Zn6HfSc2 (P6/mmm, #191) was studied in r2SCAN meta-GGA, where its K0 equals 97 GPa.

Within r2SCAN meta-GGA, La2NiSn6 (Amm2) is found to have a K0 of 65 GPa.

Within r2SCAN meta-GGA, Al3NiSc2 (P6_3/mmc, #194) is found to have a K0 of 108 GPa.

Au2RhCa8 (C2/m, #12) was studied in r2SCAN meta-GGA, where its K0 equals 24 GPa.

LiTiO5As (Pnma, #62) was studied in r2SCAN meta-GGA, where its K0 equals 101 GPa.

Within r2SCAN+U, infinite-layer SrFeO2 (P4/mmm) is found to have a K0 of 116 GPa.

Within r2SCAN meta-GGA, AlRuMnSc (F-43m, #216) is found to have a K0 of 135 GPa.

Within r2SCAN meta-GGA, NpCuRbS3 (Cmcm, #63) is found to have a K0 of 36 GPa.

Within r2SCAN meta-GGA, Al4Ru (Cm, #8) is found to have a K0 of 135 GPa.

orthorhombic NiSi (Pnma, #62) was studied in r2SCAN meta-GGA, where its K0 equals 181 GPa. In the lab, NiSi (Pnma) shows a bulk modulus of 165 GPa (powder, 300 K, synchrotron X-ray diffraction in a diamond anvil cell).

Within r2SCAN meta-GGA, MnLa4OS6 (P6_3mc, #186) is found to have a K0 of 73 GPa.

Mo3HfCs2O12 (C2/c, #15) was studied in r2SCAN meta-GGA, where its K0 equals 25 GPa.

Within r2SCAN meta-GGA, LaSr3B24 (Cmmm, #65) is found to have a K0 of 161 GPa.

Within r2SCAN meta-GGA, wurtzite GaN (P6_3mc, #186) is found to have a K0 of 197 GPa. Measurements on it find a bulk modulus of 193 GPa (hexagonal, Voigt average of measured single-crystal stiffnesses).

Within r2SCAN meta-GGA, Ti6Sb2S (P-62m, #189) is found to have a K0 of 131 GPa.

Ca3BiTe4 (I4/mmm) was studied in r2SCAN+rVV10, where its K0 equals 44 GPa.

ScMgAuZn (F-43m) was studied in r2SCAN meta-GGA, where its K0 equals 90 GPa.

FeH10C8O12 (P-1, #2) was studied in r2SCAN+U+rVV10, where its K0 equals 34 GPa.

SnMgCu2Te4 (P-42m, #111) was studied in r2SCAN+rVV10, where its K0 equals 50 GPa.

Within r2SCAN meta-GGA, MgGeSe2 (P-3m1) is found to have a K0 of 64 GPa.

C13H9CoN5O5 (C2/c, #15) was studied in r2SCAN+rVV10, where its K0 equals 34 GPa.

Within r2SCAN meta-GGA, Pd4Ca2Ge3Si (P-4m2, #115) is found to have a K0 of 101 GPa.

RuNiBaP2 (I-4m2, #119) was studied in r2SCAN meta-GGA, where its K0 equals 86 GPa.

Sr2Pt4Al3Ge (P-4m2) was studied in r2SCAN meta-GGA, where its K0 equals 107 GPa.

Within r2SCAN meta-GGA, ZnGeTeO6 (P312, #149) is found to have a K0 of 154 GPa.

Ga2Pd2MgSc (P-3m1, #164) was studied in r2SCAN meta-GGA, where its K0 equals 105 GPa.

GaIr2Sc4 (R-3m, #166) was studied in r2SCAN meta-GGA, where its K0 equals 120 GPa.

In2Zn3Te6 (R3, #146) was studied in r2SCAN+rVV10, where its K0 equals 37 GPa.

Ba(AsF6)2 (P1) was studied in r2SCAN+rVV10, where its K0 equals 20 GPa.

CrBr2 (C2/m, #12) was studied in r2SCAN+U+rVV10, where its K0 equals 20 GPa.

CrCoMgS4 (Imma, #74) was studied in r2SCAN meta-GGA, where its K0 equals 95 GPa.

MnPF (P-1, #2) was studied in r2SCAN meta-GGA, where its K0 equals 59 GPa.